Calculated properties

- LiYBr₄ (C2/m): rVV10 formation energy -2.04 eV per atom
- BeHgMg₂S₄ (R3m): B3LYP (remark: without LO-TO splitting) top zone-centre optical mode 595 cm⁻¹
- ZrPd₃ (Pm-3m): HSE06 volume per atom 15.9 Å³/atom; vs experimental value: ZrPd3 (P63/mmc): volume = 15.74 Å³/atom (diffraction)
- VB3 (R-3m), on the lattice of WB3: PET-OMat-S (machine-learned potential) (remark: without LO-TO splitting) top zone-centre optical mode 880 cm⁻¹
- Mo2NiRh (Pmm2), on the lattice of Mo2IrRh: vdW-DF2 density of states within about 0.2 eV of the Fermi energy 0.844 states/eV per atom, mean carrier speed at the Fermi energy 3.788 10⁵ m/s
- SrCu₂O₃ (Pmmn), uniaxial strain ∥ [001]: -0.5%: r²SCAN (remark: doubtful: the result may have an error that comes from the set-up or the analysis; without LO-TO splitting) top zone-centre optical mode 595 cm⁻¹
- alpha-As2Te3 (C2/m), -1% biaxial strain in the (001) plane: r2SCAN+D3(BJ) minimum optical phonon frequency ω_min at the Γ point (imaginary modes negative) 37.74 cm⁻¹
- Mn2Bi (P4/nmm): PET-OMat-S (machine-learned potential) (remark: not the ground state) single-crystal elastic constant C44 24.93 GPa, Poisson's ratio from the Hill-averaged bulk and shear moduli 0.300, polycrystalline P-wave velocity 3.080 km s⁻¹, speed of sound (shear waves, polycrystal) 1.645 km s⁻¹, Debye temperature from elastic constants 204.9 K